Simulation summary

| compound | symmetry | case | functional | result | measured |
|---|---|---|---|---|---|
| Bi2Sb2P3I3 | Cm, #8 | - | DFT-PBEsol | lattice parameter a 21.65 Å; lattice parameter b 3.881 Å; lattice constant c 7.295 Å; theoretical density 6.184 g/cm³; average nearest-neighbor distance ⟨d_NN⟩ 2.706 Å; ∠(a, c) of the conventional cell 95.98 ° | - |
| W3MoS4Se4 | P3m1, #156 | +2.4% uniaxial deformation along [1-100] | PBE+D3(BJ) | lattice parameter a 3.268 Å; lattice constant c 24.83 Å; theoretical density 8.006 g/cm³; average nearest-neighbor distance ⟨d_NN⟩ 2.460 Å; minimum first-shell distance around W 2.413 Å; longest W bond length in the first coordination shell 2.549 Å | - |
| Pd2Ge | P63/mmc, #194 | under an applied pressure of 4.5 GPa | DFT-r2SCAN | lattice parameter a 4.259 Å; lattice constant c 5.570 Å; theoretical density 10.84 g/cm³; average nearest-neighbor distance ⟨d_NN⟩ 2.567 Å; Pd-site bond distance averaged over the first neighbor shell 2.775 Å | Pd2Ge (Fe2P type, P-62m) at ambient pressure: density 10.69 g/cm³ (X-ray density) |
| CuVOTe | P4/nmm, #129 | (001) in-plane biaxial strain of +1% | DFT-PBEsol | lattice parameter a 3.625 Å; lattice constant c 9.353 Å; theoretical density 6.974 g/cm³; average nearest-neighbor distance ⟨d_NN⟩ 2.316 Å; minimum first-shell distance around Te 2.649 Å; longest Te bond length in the first coordination shell 2.649 Å | - |
| FeB-type TiSi | Pnma, #62 | (010) in-plane biaxial strain of +1.6% | DFT-PBEsol | lattice parameter a 6.555 Å; lattice parameter b 3.582 Å; lattice constant c 5.044 Å; theoretical density 4.260 g/cm³; average nearest-neighbor distance ⟨d_NN⟩ 2.480 Å; minimum first-shell distance around Si 2.394 Å | TiSi (Pnma): a = 6.55, b = 3.64, c = 4.99 Å (published cell of synthetic TiSi, on the paper's own axes); unstrained TiSi (FeB type, Pnma): density 4.34 g/cm³ |
| C14 ZrAl2 | P63/mmc, #194 | under an applied pressure of 4.5 GPa | DFT-PBE | lattice parameter a 5.230 Å; lattice constant c 8.666 Å; theoretical density 4.697 g/cm³; average nearest-neighbor distance ⟨d_NN⟩ 2.742 Å; Al-site bond distance averaged over the first neighbor shell 2.827 Å | ZrAl2 (C14, P63/mmc) at ambient pressure: a = 5.271, c = 8.758 Å; ZrAl2 (P63/mmc) at ambient pressure: density 4.561 g/cm³ (X-ray density) |
| IrPtGeSi | P21/m, #11 | -3% uniaxial deformation along [010] | DFT-PBEsol | lattice parameter a 5.489 Å; lattice parameter b 3.506 Å; lattice constant c 6.244 Å; theoretical density 13.49 g/cm³; average nearest-neighbor distance ⟨d_NN⟩ 2.421 Å; minimum first-shell distance around Pt 2.439 Å | - |
| Ta3Nb4Ru7 | P4mm, #99 | (001) in-plane biaxial strain of +2.25% | DFT-PBE | lattice parameter a 3.129 Å; lattice constant c 23.34 Å; theoretical density 11.79 g/cm³; average nearest-neighbor distance ⟨d_NN⟩ 2.726 Å; minimum first-shell distance around Ru 2.664 Å; longest Ru bond length in the first coordination shell 3.157 Å | - |